Computed values

orthorhombic F1 Ni1 O2 in C2221, no. 20 was studied in r2SCAN, where its mean atomic volume equals 9.3 Å³/atom.

Within r²SCAN+SOC, orthorhombic Cs1 Pd1 Rb1 S2 in Imm2, no. 44 is found to have a mean atomic volume of 28.1 Å³/atom.

Sr2IrIn2 in C2/m was studied in MACE-MPA-0 (machine-learned potential), where its mean atomic volume equals 29.5 Å³/atom.

Within HSE06, trigonal Be1 Mg1 Te4 Zn2 in P3m1, no. 156 is found to have a mean atomic volume of 28.5 Å³/atom.

Within r²SCAN+D4, tetragonal Mg2 Se1 Te1 in I-42d, no. 122 is found to have a mean atomic volume of 29.5 Å³/atom.

monoclinic Cs1 K1 O1 in C2/m, no. 12 was studied in PBEsol, where its mean atomic volume equals 31.0 Å³/atom.

Within r2SCAN, Hf2TeSe in Pc is found to have a mean atomic volume of 21.4 Å³/atom.

body-centered cubic vanadium was studied in r2SCAN, where its mean atomic volume equals 13.3 Å³/atom. Measurements on it find a volume of 13.94 Å³/atom (diffraction).